Calculated properties

tetragonal AgCl7Cs2 (I4/mmm) by hybrid DFT (HSE06) → theoretical Eg^dir 1.946 eV
In5P2As3 (I-4m2), (100) surface, 6.4 Å film by hybrid DFT (HSE06) → theoretical Eg^dir 1.553 eV; vs experimental value: In5P2As3 (alloy, F-43m): band gap 0.79 eV (film, 77 K, photoluminescence)
YSeF (P63/mmc) by r²SCAN+SOC → theoretical Eg^dir 2.102 eV
monoclinic AgCaS3Y (P21/m) by DFT (r2SCAN) → theoretical Eg^dir 1.394 eV
(001) orthorhombic Ag2BaHfSe4 surface (I222), 8.5 Å film by hybrid DFT (HSE06) → theoretical Eg^dir 2.500 eV
(100) monoclinic AlInS2 surface (C2), 5.0 Å film by HSEsol → theoretical Eg^dir 3.606 eV
monoclinic AgCNO (P21/m), two-dimensional (2D) nanosheet, 2 layers by HISS → theoretical Eg^dir 5.133 eV, harmonic average of the effective mass of holes over crystal directions 1.159 m₀
KNa2VO4 (I-42m), (100) surface, 11.5 Å film by hybrid DFT (HSE06) → theoretical Eg^dir 5.090 eV
Sb2AsSe2 (C2/m), sheet, 1 layer by HSE12s+SOC → theoretical Eg^dir 1.220 eV
monoclinic Y2O3 (C2/m), (001) surface, 22.5 Å film by r²SCAN+rVV10 → theoretical Eg^dir 1.179 eV; vs experimental value: bulk Y2O3 (cubic, Ia-3): band gap 5.6 eV
MgO6Ti3, slab model of the (11-20) surface, about 8 Å thick (on the ordered crystal's own axes), with C for the outermost O by hybrid DFT (HSE06) → theoretical Eg^dir 1.085 eV
(110) monoclinic Ag3KTe2 surface (C2/m), 13.0 Å film by DFT (r2SCAN) → theoretical Eg^dir 1.119 eV
(010) orthorhombic MgS3Zn2 surface (Imm2), 11.6 Å film by DFT (r2SCAN) → theoretical Eg^dir 3.223 eV
CdSb2Sn, slab model of the (110) surface, about 14 Å thick, with P for the outermost Sb by hybrid DFT (HSE06) → theoretical Eg^dir 0.997 eV
(100) tetragonal AlIn4P3Sb2 surface (I-4m2), 8.6 Å film by r²SCAN+D3(BJ)-ATM → theoretical Eg^dir 1.150 eV
(001) tetragonal As2Cd surface (P41212), 20.6 Å film by r²SCAN+D3(BJ) → theoretical Eg^dir 1.389 eV
(001) monoclinic BaSe2Te surface (C2/c), 3.6 Å film by hybrid DFT (HSE06) → theoretical Eg^dir 1.983 eV
(100) tetragonal Cl5Cs2NbSe surface (I4mm), 3.6 Å film by hybrid DFT (HSE06) → theoretical Eg^dir 2.961 eV
orthorhombic Br4Cu2KLi (I222) by DFT (LDA) → theoretical Eg^dir 2.412 eV
(100) triclinic Cl3Rb surface (P-1), 11.0 Å film by hybrid DFT (HSE06) → theoretical Eg^dir 3.907 eV
(010) monoclinic AsCaZn surface (C2/m), 10.5 Å film by hybrid DFT (HSE06) → theoretical Eg^dir 1.082 eV
(100) orthorhombic Al2AsP surface (Pmn21), 5.9 Å film by hybrid DFT (HSE06) → theoretical Eg^dir 2.080 eV
PbBiO2Cl (Cmcm), (110) surface, 15.3 Å film by hybrid DFT (HSE06) → theoretical Eg^dir 3.297 eV; vs experimental value: PbBiO2Cl (Cmcm): optical gap 2.45 eV (at an unstated temperature, by diffuse reflectance, on a powder)
(11-20) hexagonal InKO2 surface (P63/mmc), 8.3 Å film by HISS → theoretical Eg^dir 3.919 eV